Calculated properties

Formula  Symmetry  Functional  Remark  Result  experimental value
U2Ru2Sn  P4/mbm  r2SCAN  -  R at λ = 450 nm 58 %; R at λ = 550 nm 60 %; R at λ = 633 nm 60 %; R at λ = 650 nm 60 %  -
Ta2NbFe3  No. 123  r2SCAN  -  ε2^inter(3 eV) 21; ε2^inter(5 eV) 14  -
BaScZn10  No. 47  r2SCAN  -  magnitude of the Sc quadrupole coupling constant 7.00 MHz; highest-frequency Sc NQR line 1.45 MHz  -
BaZn2Ge2  P4/nmm  r2SCAN  -  Fermi-level density of states 0.29 per eV per atom  -
Sc9Sn3C2  No. 164  r2SCAN  -  number of electrons outside the atoms per formula unit 0.32  -
BaCuPo2O7  Ama2  r2SCAN  -  Cu spin moment magnitude (with SOC) 0.62 Bohr magnetons  -
Ca3Zn11  No. 71  r2SCAN  metallic, and in good metals electrons carry most of the heat  B/G ratio 1.98; longitudinal sound velocity 4.36 km/s; vt 2.40 km/s; Debye-averaged speed of sound 2.67 km/s; Debye characteristic temperature 303 K; theoretical minimum κL 0.74 W/mK  -
Nb5CrRu4  No. 123  r2SCAN  -  volume scaling exponent of the magnetic moment -3.82; bulk modulus of elasticity 233 GPa  -
Bi2MnRuO8  No. 65  r2SCAN+U  metallic, and in good metals electrons carry most of the heat  B/G ratio 2.18; longitudinal sound velocity 5.74 km/s; vt 3.06 km/s; Debye-averaged speed of sound 3.42 km/s; Debye characteristic temperature 439 K; theoretical minimum κL 1.2 W/mK  -
Fr4Pa3O10  No. 139  r2SCAN  -  theoretical energy gap including spin-orbit interaction 0.00 eV  -
Sr2PtAgAl4  No. 38  r2SCAN  -  CIELAB lightness 73; colour parameter a* 4; colour coordinate b* -2; CIELAB chroma 4  -
KSrBiCl6  No. 163  r2SCAN shifted to the HSE06 gap + SOC  -  direct absorption onset at α = 1 μm⁻¹ 4.09 eV; theoretical absorption onset energy minus bandgap 0.00 eV; direct absorption onset at α = 10 μm⁻¹ 4.09 eV; α_dir(589 nm) 0.00 per μm; ideal solar conversion efficiency of a 0.5 micron thick PV cell without phonon-assisted absorption 0.0 %  -
K2Cd3Ge2S8  C2  r2SCAN+rVV10  -  magnitude of the Ge quadrupole coupling constant 13.2 MHz; highest-frequency Ge NQR line 2.04 MHz  -
Ga3Ge  No. 194  r2SCAN  -  R at λ = 450 nm 93 %; R at λ = 550 nm 94 %; R at λ = 633 nm 93 %; R at λ = 650 nm 93 %  -
YAu2Al2  No. 139  r2SCAN  -  stiffness coefficient c11 141 GPa; stiffness coefficient c12 87.1 GPa; stiffness coefficient c13 102 GPa; stiffness coefficient c33 154 GPa; stiffness coefficient c44 43.3 GPa; stiffness coefficient c66 41.3 GPa  -
PdSe  No. 160  r2SCAN  -  average volume per atom 19.2 Å^3/atom  PdSe (P42/mbc): volume = 19.50 Å³/atom (153 K, diffraction)
Hf2Zr4C3P3  No. 15  r2SCAN  -  shortest Hf–C bond length 2.33 angstrom; shortest Zr–C bond length 2.37 angstrom; shortest Hf–P bond length 2.65 angstrom  -
CrRh2  No. 63  r2SCAN  -  Cr 3d projected DOS at the Fermi level (states/eV per Cr atom) 0.72; Rh 4d projected DOS at the Fermi level (states/eV per Rh atom) 0.82  -
Ho5Mg24  I-43m  r2SCAN  -  Ho 5d electron count per atom (filled states) 2.8; band center ε_5d − EF of occupied Ho states -1.27 eV  -
Ni3MnSe4  P-43m  r2SCAN  -  average volume per atom 19.4 Å^3/atom  -
VAuGa  No. 12  r2SCAN  -  total DOS at the Fermi energy calculated with SOC 0.32 per eV per atom  -
Y2IrPd3Ga4  No. 115  r2SCAN  -  bulk modulus B 128 GPa  -
Rb2SmHoSe4  No. 10  HSE06  4f levels left out  theoretical minimum direct energy gap 2.66 eV  -
Ni14GaAl  No. 123  r2SCAN  -  magnitude of the Al quadrupole coupling constant 0.480 MHz; highest-frequency Al NQR line 0.144 MHz  -